compound & space group & case & theory & remark & result & observed \\
\hline
LiHgVO$_4$ & No. 74 & - & DFT-r2SCAN & - & V/N 13.3 A^3/atom & - \\
ZrV$_2$H$_2$ & No. 82 & - & DFT-PBE & - & compression modulus 158 GPa & - \\
NaMnFeO4 & Pc & - & r²SCAN+U & the magnetic order is undecided & site magnetic moment (max.) 3.96 μ_B; magnetization 0.28 T; energetic preference for ferromagnetism over the lowest-lying alternative ordering -29 meV per magnetic atom & - \\
AgAuSe$_3$ & No. 15 & spin-paired calculation & r²SCAN+rVV10 & - & density 7.45 g/cm³; cohesive energy (E$_{coh}$) 2.95 eV/atom & - \\
TaH$_2$ & No. 225 & - & DFT-r2SCAN & - & V/N 7.7 A^3/atom & - \\
Co2I3Cl & C2 & - & r²SCAN+rVV10 & - & maximum altermagnetic spin splitting 0.33 eV; mean altermagnetic spin-splitting energy ⟨ΔE⟩ 0.059 eV; energy of the lowest non-altermagnetic order relative to the lowest altermagnetic order 9.2 meV per magnetic atom & - \\
CsVO3 & Pbcm & - & r²SCAN+rVV10 & - & density 4.13 g/cm³; energy relative to competing phases -22 meV/atom; cohesive energy (E$_{coh}$) 5.44 eV/atom & - \\
Co$_3$TeO$_6$ & No. 146 & - & r²SCAN+rVV10 & - & V/N 10.6 A^3/atom & Co3TeO6 (C2/c): volume = 11.28 Å³/atom (292 K, diffraction) \\